DFT results

| Compound | Symmetry | Case | Theory | Remark | Result | measured |
|---|---|---|---|---|---|---|
| Mn2V2O7 | C2/c | - | HSE | - | magnetic moment 0.91 μB per atom | - |
| cubic Zr$_{3}$TiO$_{8}$ | P$\bar{4}$3m, no. 215 | +1.2% biaxial strain parallel to (001) | rigid-ion Morse (force field) | - | energy relative to the unstrained structure 5.503 meV/atom; average in-plane normal stress (+ tensile, − compressive) 6.469 GPa | - |
| 1T-hafnium ditelluride | - | under uniaxial strain of -1.6% in the [11$\bar{2}$0] direction | r2SCAN+D3(BJ) | - | electronic density of states near the Fermi level (within about 0.2 eV) 0.184 states/eV per atom; Fermi velocity averaged over the Fermi surface 3.984 10⁵ m/s; energy relative to the unstrained structure 1.985 meV/atom; σ (uniaxial, tension positive) -1.280 GPa | - |
| rhombohedral Mg$_{3}$Hg$_{4}$Se$_{2}$Te$_{5}$ | R3m, no. 160 | - | SevenNet-0 (machine-learned potential) | - | ΔH$_{f}$ -0.55 eV atom⁻¹ | - |
| tetragonal TaMo$_{8}$ | I4/mmm, no. 139 | - | optPBE-vdW | - | V/N 16.2 Å³/atom | - |
| orthorhombic NaGaSTe | Ima2, no. 46 | pressure: 4.5 GPa | LAK | - | CBM effective mass 0.33 m0 | - |
| tetragonal CrFe$_{5}$Al$_{4}$ | P4/mmm, no. 123 | - | AM05 | doubtful: it includes the strain energy of another functional's geometry | ΔH$_{f}$ -0.30 eV atom⁻¹ | - |
| rhombohedral hafnium disulphide | R$\bar{3}$m, no. 166 | - | rVV10 | - | V/N 24.7 Å³/atom | - |
| monoclinic C$_{13}$H$_{10}$N$_{4}$S$_{5}$ | C2, no. 5 | - | Hartree-Fock | - | theoretical E$_{g}$ 5.97 eV | - |
| Ir2ZnAl | Pm-3m | - | GGA-PBEsol | - | ΔH$_{f}$ -0.58 eV atom⁻¹ | - |
| LaLuO3 | P3m1 | - | vdW-DF-C09 | - | theoretical E$_{g}$ 3.97 eV | LaLuO3 (Pnma): optical gap = 5.6 eV (at an unstated temperature, on a single crystal) |
| monoclinic Si$_{2}$H$_{2}$Cl$_{4}$ | P2$_{1}$/c, no. 14 | - | r2SCAN+D3(BJ) | - | CBM effective mass 1.84 m0 | - |
| cubic Hg$_{3}$ZnS$_{4}$ | P$\bar{4}$3m, no. 215 | P$\bar{4}$2m ordered phase | r²SCAN | - | V/N 24.3 Å³/atom | - |
| trigonal W$_{2}$Mo$_{2}$CrN$_{5}$ | P3m1, no. 156 | under uniaxial strain of -0.75% in the [0001] direction | r²SCAN | - | electronic density of states near the Fermi level (within about 0.2 eV) 0.648 states/eV per atom; energy relative to the unstrained structure 1.229 meV/atom; σ (uniaxial, tension positive) -4.924 GPa | - |
| tetragonal Pb$_{4}$Fe$_{3}$O$_{8}$Cl | P4/mmm, no. 123 | pressure: 3 GPa | GGA-PBEsol | - | V/N 13.6 Å³/atom | Pb4Fe3O8Cl (P4mm) at ambient pressure: volume = 14.70 Å³/atom (diffraction) |
| tungsten disulphide | - | two-dimensional crystal | r²SCAN | - | theoretical E$_{g}$ 1.91 eV | - |